In experiments on WO2 (P21/c), the volume is 11.09 Å³/atom (diffraction). We ran LAK on rutile-type tungsten dioxide and found that its volume is 11 Å³/atom.
We ran DFT (PBE) on Rb2AgCrF6 (space group Fm-3m) (-3% uniaxial strain along [110], other dimensions held) and found that its theoretical VBM–CBM gap is 1.7 eV.
In the lab, unstrained CsMnI3 (P63/mmc) shows an ordered moment of 3.7 μB (powder, for Mn, neutron diffraction). When hexagonal CsMnI3 (cesium manganese iodide) (space group P6_3/mmc, No. 194) (biaxially strained by +1% in the (0001) plane) is calculated with DFT-LDA, the maximum local spin moment is 4.697 μB.
When hexagonal CaBPF10 (space group P-62m, No. 189) is calculated with PET-MAD-S 1.6 (machine-learned potential), the enthalpy of formation is -3.3 eV per atom.
When PdCd3 (space group Pm-3m) is calculated with r2SCAN+rVV10, the density of states within about 0.2 eV of the Fermi energy is 0.293 states/eV per atom and the avg. Fermi velocity v_F is 12.48 10⁵ m/s.
When trigonal In2MnGeTe5 (space group P3m1, No. 156) is calculated with HSE03, the maximum local spin moment is 4.390 μB.
We ran HSE06@PBE on monoclinic CdZnW2O8 (space group P2, No. 3) (+3% uniaxial deformation along [010], cell otherwise fixed) and found that its theoretical VBM–CBM gap is 4.7 eV.
In the lab, CuAlCr4S8 (F-43m) at ambient pressure shows an ordered moment of 2.2 μB (for Cr, 2 K, powder neutron diffraction). When cubic CuAlCr4S8 (space group F-43m, No. 216) (at 4 GPa) is calculated with SCAN, the maximum local spin moment is 2.924 μB.
When tetragonal TiNbO4 (space group I-4m2, No. 119) is calculated with MACE-MPA-0 (machine-learned potential), the relative energy E_rel (reference: P-421m structure) is -19.79 meV atom⁻¹.
We ran r2SCAN meta-GGA on monoclinic MoWGe2 (space group P2_1, No. 4) and found that its ρ is 11.48 g cm⁻³, its average nearest-neighbor distance is 2.490 Å, its lattice parameter a is 4.974 Å, its lattice parameter b is 4.970 Å, its c lattice constant is 4.976 Å and its angle between the a and c axes of the conventional cell is 90.07 deg.
We ran DFT (PBE) on tetragonal TaSbSe5 (space group I4mm, No. 107) and found that its volume is 47 Å³/atom.
Experimentally, GaP (F-43m) has a volume of 20.24 Å³/atom (diffraction). When wurtzite gallium phosphide (space group P6_3mc, No. 186) is calculated with PET-MAD-S 1.6 (machine-learned potential), the volume is 20 Å³/atom.